| crystal | symmetry | system | functional | remark | result | observed |
|---|---|---|---|---|---|---|
| MgRhGa | P31m | - | r2SCAN | - | density of electronic states g(E) within roughly 0.4 eV on either side of the Fermi level 0.378 states/eV per atom | - |
| MgScCu2Ga2 | P-3m1 | - | N12 | - | density of electronic states g(E) within roughly 0.4 eV on either side of the Fermi level 0.444 states/eV per atom | - |
| Sc3Hf5P8 | R-3m | - | HISS | - | density of electronic states g(E) within roughly 0.4 eV on either side of the Fermi level 0.278 states/eV per atom; Voigt–Reuss–Hill shear modulus 91.98 GPa; Hill-averaged Young's modulus 226.2 GPa; c11 256.0 GPa; c12 66.99 GPa; c13 95.20 GPa | - |
| TiZr2TaSe8 | C2/m | As substituting for Se (site 1 of 4), 1 in 16 | HSE12 | - | density of electronic states g(E) within roughly 0.4 eV on either side of the Fermi level 0.215 states/eV per atom | - |
| Ga4N2PAs | Pm | - | r2SCAN+SOC | - | density of electronic states g(E) within roughly 0.4 eV on either side of the Fermi level 0.076 states/eV per atom | - |
| RhCo2Ni3Al6 | Amm2 | neutral Al antisite on the Ni site (site 2 of 3), 24-atom simulation cell | r2SCAN+rVV10 | doubtful: the cells may be in different spin or electronic states, so their differences needn't come from the stated change | density of electronic states g(E) within roughly 0.4 eV on either side of the Fermi level 0.359 states/eV per atom | - |
| D019 Fe3Sn | P6_3/mmc | - | HSE06 | - | density of electronic states g(E) within roughly 0.4 eV on either side of the Fermi level 0.336 states/eV per atom; spin polarization P close to the Fermi level -33.15 %; largest local spin magnetic moment μ_spin 3.093 Bohr magnetons | ordered moment = 2.27 μB (single crystal, for Fe, 2 K, SQUID saturation magnetisation per Fe) |
| Au9AgIn2 | P4/mmm | neutral Au-site vacancy (site 4 of 4), 24-atom simulation cell | LDA | - | density of electronic states g(E) within roughly 0.4 eV on either side of the Fermi level 0.319 states/eV per atom | - |
| Ba2WInO6 | Fm-3m | La replacing Ba, 1 of 8 replaced | r2SCAN | doubtful: the average over energy may be far from the value at the Fermi level itself, and can even change the other way | density of electronic states g(E) within roughly 0.4 eV on either side of the Fermi level 0.595 states/eV per atom | - |
| Si2CGe | Pmc2_1 | neutral Si-site vacancy (site 2 of 4), 32-atom simulation cell | LDA | - | density of electronic states g(E) within roughly 0.4 eV on either side of the Fermi level 0.167 states/eV per atom | - |
| ordered Hf0.5Zr0.5As0.5P0.5 | P-6m2 | neutral Hf-site vacancy, 32-atom simulation cell | optB88-vdW | - | density of electronic states g(E) within roughly 0.4 eV on either side of the Fermi level 0.374 states/eV per atom | - |
| La4InTe3 | I4/mmm | Zn replacing In, 1 of 4 replaced | rev-vdW-DF2 | - | density of electronic states g(E) within roughly 0.4 eV on either side of the Fermi level 0.500 states/eV per atom | - |
| Zr2TaSe6 | - | neutral Ta antisite on the Zr site in a sheet, 36-atom simulation cell | PBEsol | - | density of electronic states g(E) within roughly 0.4 eV on either side of the Fermi level 0.384 states/eV per atom | - |
| Ca2Ni | Pnma | - | HSE06 | - | density of electronic states g(E) within roughly 0.4 eV on either side of the Fermi level 0.568 states/eV per atom | - |
| BaPd6Ge4 | P-6m2 | - | r2SCAN+SOC | - | density of electronic states g(E) within roughly 0.4 eV on either side of the Fermi level 0.412 states/eV per atom | - |
| TaMoRuCo5 | Amm2 | - | r2SCAN | - | density of electronic states g(E) within roughly 0.4 eV on either side of the Fermi level 0.829 states/eV per atom | - |